## Pd2Fe5Mn (space group Pmmm, no. 47)
r2SCAN-L results
calculated band gap: 0.00 eV

## monoclinic TaBiBa2O6
B3LYP results
calculated band gap: 3.97 eV
experiment: TaBiBa2O6 (R-3): band gap = 3.2 eV (film, 40 nm, optical absorption)

## BeAs2 (space group C2/c, no. 15), (001) plane strained biaxially by -1.6%
r2SCAN results
calculated band gap: 0.52 eV

## LaBiO3 (space group C2/m)
r2SCAN results
calculated band gap: 2.55 eV

## zinc-blende InP (space group F-43m), +6.75% shear strain between [001] and [110]
HSE06 results
calculated band gap: 1.11 eV
experiment: unstrained InP (zincblende, F-43m): band gap = 1.34 eV (300 K, direct)

## Al3Co4Si (space group R3, no. 146), +1.8% [1-100]/[0001] shear strain
r2SCAN results
calculated band gap: 0.00 eV

## MnGeO2 (space group Cmc21), -2% biaxial strain in the (010) plane
rev-vdW-DF2 results
calculated band gap: 0.53 eV

## scheelite-type ReRbO4
PBEsol results
calculated band gap: 4.31 eV